{"formula": "YAu2Si2", "sg": "I4/mmm", "case": "+2.25% shear strain between [110] and [001]", "xc": "GGA-PBEsol", "remark": "without LO-TO splitting", "top zone-centre optical mode [cm-1]": 489}
{"formula": "HfPSe", "sg": "Immm", "xc": "GGA-PBEsol", "remark": "without LO-TO splitting", "top zone-centre optical mode [cm-1]": 382}
{"formula": "In3AlAs2Sb2", "sg": "Pmm2", "case": "+2% uniaxial strain along [010]", "xc": "GAM", "remark": "without LO-TO splitting", "top zone-centre optical mode [cm-1]": 294}
{"formula": "ScInZnSe₃", "sg": "Cmcm", "case": "+1% equibiaxial strain in (010)", "xc": "r²SCAN", "remark": "without LO-TO splitting", "top zone-centre optical mode [cm-1]": 259}
{"formula": "NaLuO₂", "sg": "I4₁/amd", "xc": "GGA-PBEsol", "remark": "without LO-TO splitting", "top zone-centre optical mode [cm-1]": 433}
{"formula": "TaSi₂", "sg": "Fddd", "case": "[100]–[001] shear strain: +4.5%", "xc": "r²SCAN", "remark": "without LO-TO splitting", "top zone-centre optical mode [cm-1]": 450}
{"formula": "WMoGeSi3", "sg": "Amm2", "xc": "PET-MAD-S 1.6 (machine-learned potential)", "remark": "without LO-TO splitting", "top zone-centre optical mode [cm-1]": 412}
{"formula": "Na3VO4", "sg": "I-42m", "xc": "LDA+U", "remark": "without LO-TO splitting", "top zone-centre optical mode [cm-1]": 839}
{"formula": "CdIn₂GeSbAs₃", "sg": "Cm", "case": "ε_[010] = +1.5%, uniaxial", "xc": "SevenNet-l3i5 (machine-learned potential)", "remark": "without LO-TO splitting", "top zone-centre optical mode [cm-1]": 221}
{"formula": "NbRh₂Hg", "sg": "I4/mmm", "case": "+1% equibiaxial strain in (001)", "xc": "r²SCAN", "remark": "without LO-TO splitting", "top zone-centre optical mode [cm-1]": 179}
{"formula": "InAl₂P₂Sb", "sg": "Imm2", "xc": "r²SCAN", "remark": "without LO-TO splitting", "top zone-centre optical mode [cm-1]": 428}
{"formula": "ZnWO₄", "sg": "P2/c", "case": "ε_[010] = -1%, uniaxial", "xc": "HSE", "remark": "without LO-TO splitting", "top zone-centre optical mode [cm-1]": 929, "measured": "unstrained ZnWO4 (wolframite, monoclinic, P2/c): highest zone-centre phonon = 908 cm⁻¹ (powder, 300 K, Raman scattering)"}
{"formula": "Ba₃STe₂", "sg": "P-3m1", "xc": "r²SCAN", "remark": "without LO-TO splitting", "top zone-centre optical mode [cm-1]": 186}
{"formula": "Ca₂RhNiZn", "sg": "Imm2", "xc": "HISS", "remark": "without LO-TO splitting", "top zone-centre optical mode [cm-1]": 215}
{"formula": "Tl₂BaSn₂Te₄", "sg": "C2/m", "xc": "r²SCAN", "remark": "without LO-TO splitting", "top zone-centre optical mode [cm-1]": 147}
{"formula": "Ti4GaSn", "sg": "P-6m2", "xc": "r²SCAN", "remark": "without LO-TO splitting", "top zone-centre optical mode [cm-1]": 311}
{"formula": "Ta₃As", "sg": "Pm-3n", "xc": "MACE-MPA-0 (machine-learned potential)", "remark": "without LO-TO splitting", "top zone-centre optical mode [cm-1]": 195}
{"formula": "B4PAsSb2", "sg": "Pmm2", "case": "at 6 GPa", "xc": "r²SCAN", "remark": "without LO-TO splitting", "top zone-centre optical mode [cm-1]": 739}
{"formula": "Hf₂GaN", "sg": "P6₃/mmc", "xc": "HSE", "remark": "without LO-TO splitting", "top zone-centre optical mode [cm-1]": 544}
{"formula": "Mg₂C₃", "sg": "C2/m", "case": "+1.5% equibiaxial strain in (100)", "xc": "HISS", "remark": "without LO-TO splitting", "top zone-centre optical mode [cm-1]": 1768}
{"formula": "Sc₂Pd₂ZnAu", "sg": "Amm2", "xc": "PET-MAD-S 1.6 (machine-learned potential)", "remark": "without LO-TO splitting", "top zone-centre optical mode [cm-1]": 250}
{"formula": "LiTeF6", "sg": "Fm-3m", "xc": "SevenNet-0 (machine-learned potential)", "remark": "without LO-TO splitting", "top zone-centre optical mode [cm-1]": 527}
{"formula": "LaFBr₂", "sg": "P6₃/mmc", "case": "+1.5% strain along [11-20], no Poisson relaxation", "xc": "HSE06+D3", "remark": "without LO-TO splitting", "top zone-centre optical mode [cm-1]": 294}
{"formula": "CuAl2-type In₂Cu", "sg": "I4/mcm", "case": "[001]–[100] shear strain: +1.5%", "xc": "r²SCAN", "remark": "without LO-TO splitting", "top zone-centre optical mode [cm-1]": 165}
{"formula": "AgZn₂Ga", "sg": "R3m", "xc": "GGA-PBEsol", "remark": "without LO-TO splitting", "top zone-centre optical mode [cm-1]": 209}
{"formula": "Cs2Na3AgF6", "sg": "C2", "xc": "SevenNet-l3i5 (machine-learned potential)", "remark": "without LO-TO splitting", "top zone-centre optical mode [cm-1]": 319}
{"formula": "Sr₂ScAuO₆", "sg": "Fm-3m", "case": "fixed Ba₂ScAuO₆ cell", "xc": "GGA-PBEsol", "remark": "without LO-TO splitting", "top zone-centre optical mode [cm-1]": 726}
{"formula": "wurtzite SiGe", "case": "at 2 GPa", "xc": "AM05", "remark": "without LO-TO splitting", "top zone-centre optical mode [cm-1]": 420, "measured": "Si0.5Ge0.5 (diamond-type random alloy, Fd-3m): highest zone-centre phonon = 490 cm⁻¹ (film, 300 K, Raman scattering)"}
{"formula": "V₃In", "sg": "Pm-3n", "case": "at 6 GPa", "xc": "HSEsol+SOC", "remark": "without LO-TO splitting", "top zone-centre optical mode [cm-1]": 274}
{"formula": "Rb₄PbP₂", "sg": "R-3m", "xc": "HISS", "remark": "without LO-TO splitting", "top zone-centre optical mode [cm-1]": 271}
{"formula": "HfNbRuZn", "sg": "I4/mmm", "case": "[001]–[110] shear strain: +2.25%", "xc": "r²SCAN", "remark": "without LO-TO splitting", "top zone-centre optical mode [cm-1]": 218}
{"formula": "Na₃F₂Cl", "sg": "P-3m1", "xc": "PET-MAD-S 1.6 (machine-learned potential)", "remark": "without LO-TO splitting", "top zone-centre optical mode [cm-1]": 320}